Calculated properties

HSE06 gives P$_4$SiSe$_8$ (F-43m) a calculated direct band gap of 1.567 eV.
PET-MAD-S 1.6 (machine-learned potential) gives Zn$_3$SnPb$_2$As$_3$Sb$_3$ (Cm) a lowest optical-branch frequency at the BZ center (negative for an imaginary mode) of 36.76 cm^-1.
r²SCAN+D3(BJ) gives 1T-SnSe$_2$ (P-3m1) a V/N of 26 A^3/atom. In experiments on it, the volume is 25.64 Å³/atom (diffraction).
PBEsol gives Al$_5$MoRh$_4$ (P4/mmm) a lowest optical-branch frequency at the BZ center (negative for an imaginary mode) of 79.74 cm^-1.
BEEF-vdW predicts that Mn$_3$B (Pnma) has an electronic density of states near the Fermi level (within about 0.4 eV) of 1.179 states/eV per atom, a spin polarization near E$_F$ of 15.11 % and a largest atomic spin magnetic moment of 2.908 Bohr magnetons.
HSE06 predicts that Sc$_2$VAsO$_8$ (I-4) (+1% uniaxial deformation along [001]) has a calculated direct band gap of 4.372 eV, an E$_{strain}$ of 0.472 meV/atom and a tension-positive uniaxial stress of 1.726 GPa.
EAM (force field) predicts that CoNiCu (I4mm) has a θ$_D$ from the mean sound velocity of 418.6 K.
OFR2 predicts that Zr$_3$Pd$_3$Al$_2$Ga (Ama2) (remark: doubtful: it includes the strain energy of another functional's geometry) has a ΔE$_f$ of -0.8 eV/atom.
HSE06 gives Hf$_4$N$_3$ (C2/m) a ΔE$_f$ of -1.6 eV/atom.
optB88-vdW predicts that K$_2$VCl$_3$F (Immm) (↑↓↑↓ spin stacking of (110) planes) has a V/N of 23 A^3/atom.
EAM (force field) gives Co3Pd2 (P-3m1) a lowest optical-branch frequency at the BZ center (negative for an imaginary mode) of 34.95 cm^-1.
PET-OMAD-S (machine-learned potential) gives LuGaSn2 (P4/nmm) a G$_H$ of 21.20 GPa, an E$_{VRH}$ of 57.24 GPa, an elastic stiffness c11 of 87.63 GPa, an elastic stiffness c12 of 62.42 GPa, an elastic stiffness c13 of 41.48 GPa and an elastic stiffness c33 of 106.1 GPa.